At the LDA level, Ti6NbAl5 (space group P2/m) (+4.5% shear strain between [100] and [010]) shows a density of states within about 0.4 eV of the Fermi level of 0.866 states/eV per atom.
According to SCAN, ordered Sn0.5625Si0.4375 (space group No. 156) (P = 6 GPa) has a density of states within about 0.4 eV of the Fermi level of 0.155 states/eV per atom.
At the r2SCAN level, ordered HfSi1.25Ge0.75 (space group No. 8) shows a density of states within about 0.4 eV of the Fermi level of 0.280 states/eV per atom.
At the r2SCAN level, güggenite (MgCu2O3) ([001]–[010] shear strain: +4.5%) shows a density of states within about 0.4 eV of the Fermi level of 0.351 states/eV per atom, an energy relative to the unstrained cell of 2.421 meV/atom and a shear stress of 1.729 GPa.
At the PBEsol level, Ta4Co7Ag (space group No. 166) shows a density of states within about 0.4 eV of the Fermi level of 1.359 states/eV per atom, a spin polarisation near the Fermi level of -4.08 % and a largest spin moment on one atom of 0.221 μB.
According to HISS+SOC, BaCa2Ag3O6 (space group C2/m) has a density of states within about 0.4 eV of the Fermi level of 0.121 states/eV per atom.
At the WC level, ferberite (FeWO4) (space group P2/c) shows a density of states within about 0.4 eV of the Fermi level of 0.496 states/eV per atom, a spin polarisation near the Fermi level of -99.73 % and a largest spin moment on one atom of 3.606 μB. Experiment gives FeWO4 (P2/c) an ordered moment of 4.75 μB (for Fe, 30 K, neutron powder diffraction).
At the PBEsol level, BaAu2 (space group No. 65) shows a density of states within about 0.4 eV of the Fermi level of 0.392 states/eV per atom, a shear modulus (Hill average) of 18.75 GPa, a Young's modulus (Hill average) of 50.35 GPa, a Poisson's ratio (Hill average) of 0.343, a longitudinal speed of sound in a polycrystal of 2.690 km/s and a transverse speed of sound in a polycrystal of 1.316 km/s.
According to PBEsol+SOC, TiVSn2S8 (space group No. 164) (biaxially strained by -1.2% in the (0001) plane) has a density of states within about 0.4 eV of the Fermi level of 0.307 states/eV per atom, a largest spin moment on one atom of 1.126 μB and a largest orbital moment on one atom, in size of 0.012 μB.
At the AM05 level, Cu3Ag6In2 (space group No. 12) shows a density of states within about 0.4 eV of the Fermi level of 0.288 states/eV per atom.
At the HSE06+D3(BJ) level, TiSn2NbS8 (space group No. 156) shows a density of states within about 0.4 eV of the Fermi level of 0.189 states/eV per atom.
According to r2SCAN, Fe3PdPtNi7 (space group Pmmm) has a density of states within about 0.4 eV of the Fermi level of 0.657 states/eV per atom, a spin polarisation near the Fermi level of -53.94 %, a shear modulus (Hill average) of 98.10 GPa, a Young's modulus (Hill average) of 254.7 GPa, a largest spin moment on one atom of 3.334 μB and a Poisson's ratio (Hill average) of 0.298.
According to HSE12s, AgCd5 (space group I4/mcm) has a density of states within about 0.4 eV of the Fermi level of 0.288 states/eV per atom.
At the rVV10 level, Hf4SnS8Te2 (space group No. 156) shows a density of states within about 0.4 eV of the Fermi level of 0.299 states/eV per atom.
According to PBEsol, ordered Sc4Pt2CuZn0.5Cd0.5 (space group No. 10) (biaxially strained by -2.4% in the (001) plane, cell otherwise fixed) has a density of states within about 0.4 eV of the Fermi level of 0.645 states/eV per atom, an energy relative to the unstrained cell of 18.36 meV/atom and a mean in-plane stress, positive in tension of -7.447 GPa.
At the PBEsol level, Cr4ZrSe8 (space group No. 164) shows a density of states within about 0.4 eV of the Fermi level of 0.428 states/eV per atom, a spin polarisation near the Fermi level of 52.20 % and a largest spin moment on one atom of 2.739 μB.
At the SCAN level, ordered Sr2Ir2GaSn0.5Ge0.5 (space group No. 107) shows a density of states within about 0.4 eV of the Fermi level of 0.451 states/eV per atom.
At the r2SCAN level, Ge4Si5C3 (space group No. 8) shows a density of states within about 0.4 eV of the Fermi level of 0.258 states/eV per atom.
According to r2SCAN, La3Pd4Si4 (space group Immm) has a density of states within about 0.4 eV of the Fermi level of 0.626 states/eV per atom.
At the HSE06 level, LuMn6Se8 (space group No. 225) (uniaxial strain ε = +1% along [111]) (remark: not the ground state) shows a density of states within about 0.4 eV of the Fermi level of 0.134 states/eV per atom, a spin polarisation near the Fermi level of 87.47 % and a largest spin moment on one atom of 4.460 μB.
According to BEEF-vdW, HfNb2Pd15Si3 (space group No. 65) (uniaxial strain ε = +0.8% along [010]) has a density of states within about 0.4 eV of the Fermi level of 0.654 states/eV per atom.
According to PBEsol, TaHfC2 (space group No. 12) (constrained to the TaNbC2 lattice) has a density of states within about 0.4 eV of the Fermi level of 0.263 states/eV per atom.
According to vdW-DF3-opt1, W2MoReSe8 (space group No. 44) (biaxially strained by +3% in the (010) plane) has a density of states within about 0.4 eV of the Fermi level of 0.304 states/eV per atom.
According to HSE06, Zr2MnPt9 (space group No. 123) has a density of states within about 0.4 eV of the Fermi level of 0.381 states/eV per atom, a spin polarisation near the Fermi level of -6.46 % and a largest spin moment on one atom of 4.461 μB.
According to r2SCAN, CoAl6Ge2 (space group P-6) has a density of states within about 0.4 eV of the Fermi level of 0.308 states/eV per atom.
At the r2SCAN level, Au4Co3IrTe8 (space group R-3m) shows a density of states within about 0.4 eV of the Fermi level of 0.278 states/eV per atom.
At the r2SCAN+D3(BJ) level, HfTaTeSSe2 (space group No. 12) (biaxially strained by -0.8% in the (010) plane) shows a density of states within about 0.4 eV of the Fermi level of 0.368 states/eV per atom, an energy relative to the unstrained cell of 0.917 meV/atom and a mean in-plane stress, positive in tension of -0.674 GPa.
At the PBEsol level, IrWO4 (space group No. 109) (uniaxial strain ∥ [100]: +1.6%, transverse dimensions constant) shows a density of states within about 0.4 eV of the Fermi level of 0.496 states/eV per atom, an energy relative to the unstrained cell of 3.707 meV/atom and a uniaxial stress, positive in tension of 7.059 GPa.
According to r2SCAN, La8Pd2Se2S3O (space group No. 12) has a density of states within about 0.4 eV of the Fermi level of 0.600 states/eV per atom.
According to PBEsol, CoCuO4 (space group I41md) (on the lattice of IrCuO4) has a density of states within about 0.4 eV of the Fermi level of 0.744 states/eV per atom, a spin polarisation near the Fermi level of -33.72 %, a shear modulus (Hill average) of 48.65 GPa, a Young's modulus (Hill average) of 123.3 GPa, an elastic constant C11 of 208.5 GPa and an elastic constant C12 of -2.07 GPa.
According to r2SCAN, Sr2Ca2Ga3GeN4 (space group No. 6) (constrained to the Sr2Ca2Si3GeN4 lattice) has a density of states within about 0.4 eV of the Fermi level of 0.171 states/eV per atom.
According to PBEsol, ordered LiSn1.5Ge0.5Te3 (space group No. 12) has a density of states within about 0.4 eV of the Fermi level of 0.346 states/eV per atom.